Computed values

SiP, sheet / DFT-PBEsol / ionization potential: 5.8 eV
(001) tetragonal MoO2 surface, 6.3-Å-thick slab / DFT-PBEsol / surface energy: 1.1 J/m2
In4AlN2Sb3 (R3m), (11-20) surface, 8.3 Å film / DFT-PBE (remark: doubtful: the gap is so narrow that the bands may be crossed or inverted) / calculated smallest direct gap: 0.176 eV
MoGeSi (I4mm) / optB88-vdW / density of states within about 0.2 eV of the Fermi level: 0.138 states/eV per atom
GeSb2Te4 (R-3m, No. 166), bismuth-for-antimony substitution, site fraction 1/8 / PET-OMAD-S (machine-learned potential) / substitution energy: 0.0 eV
KNaGe7 (P3m1), (11-20) surface, 6.3 Å film / DFT (LDA) / calculated band gap: 0.0 eV
MnCdS2 (R3m, No. 160) / DFT-PBEsol / lattice constant a: 4.026 Å / lattice constant c: 19.53 Å
Ta2NbC3 (I4/mmm), (110) surface, 6.7 Å film / DFT-PBE / density of states within about 0.2 eV of the Fermi level: 0.362 states/eV per atom
GeSi2O6 (C2, No. 5), neutral antisite silicon on the germanium sublattice, 36-site supercell / DFT (LDA) / calculated widest gap near the Fermi level: 4.719 eV / calculated gap between filled and empty levels: 4.719 eV
MnSb (P63/mmc), (11-20) surface, 8.0 Å film / DFT-PBEsol / density of states within about 0.4 eV of the Fermi level: 0.724 states/eV per atom / spin polarisation near the Fermi level: -18.60 % / largest spin moment on one atom: 3.357 μB
orthorhombic MnP (Pnma) / DFT-r2SCAN / density of states within about 0.2 eV of the Fermi level: 0.454 states/eV per atom / spin polarisation near the Fermi level: -38.70 % / largest spin moment on one atom: 1.824 μB [expt.: ordered moment 1.3 μB (for Mn)]
ordered CdSn0.5Ge0.5O3 (R3, No. 146), neutral vacancy on the tin sublattice, 40-site supercell / DFT-r2SCAN / net spin moment of the cell: 4 μB / largest spin moment on one atom: 0.549 μB
PbAu4SiP4 (Amm2, No. 38) / DFT-PBEsol (remark: doubtful: the cell and its end members may not have kept one structure) / energy of mixing from Au2PbP2 and Au2SiP2 in the Cmcm structure: -16.43 meV/atom
(100) Cu2SrAs2 surface (I4/mmm, No. 139), 4.1-Å-thick slab / DFT-r2SCAN / calculated band gap: 0.0 eV [expt.: bulk Cu2SrAs2 (I4/mmm): band gap 0 eV (metallic, no gap)]
(110) chalcopyrite ZnGeP2 surface (I-42d, No. 122), 7.8-Å-thick slab / r²SCAN+D3(BJ) / ionization potential: 5.6 eV
InBPSb (P3m1, No. 156) / PBE0@PBE / calculated band gap: 1.4 eV
(010) W2VCN2 surface (Amm2, No. 38), 5.7-Å-thick slab / DFT-PBEsol / surface energy: 3.1 J/m2
MgZnSi2O6 (R3), Ga substituting for Si (site 2 of 2), 25% Ga / mBJ (remark: doubtful) / net spin moment of the cell: 1 μB / largest spin moment on one atom: 0.218 μB
(0001) SnMn3 surface (P63/mmc, No. 194), 8.5-Å-thick slab / DFT-r2SCAN (remark: doubtful: it includes the strain energy of another functional's geometry) / surface energy: 0.9 J/m2
(110) CaF2-type NiSi2 surface, 11.4-Å-thick slab / DFT-PBEsol / mean distance to the nearest neighbour: 2.296 Å / distance between the film's outermost nuclei: 9.549 Å / shortest distance between two atoms: 2.254 Å
HgHfO3 (R32, No. 155) / MACE-MPA-0 (machine-learned potential) / volume: 15 Å³/atom
HfZrW4 (F-43m), Mo substituting for Hf, 1 in 4 / DFT-PBE / density of states within about 0.4 eV of the Fermi level: 0.505 states/eV per atom
gamma-Y2Si2O7 / revTPSS (remark: doubtful: it includes the strain energy of another functional's geometry) / formation energy: -3.3 eV/atom
SnFe3, (0001) film, thickness ~8 Å, Re replacing the outermost Sn atoms / DFT-PBE (remark: doubtful) / density of states within about 0.2 eV of the Fermi level: 1.081 states/eV per atom / spin polarisation near the Fermi level: -47.47 % / largest spin moment on one atom: 2.317 μB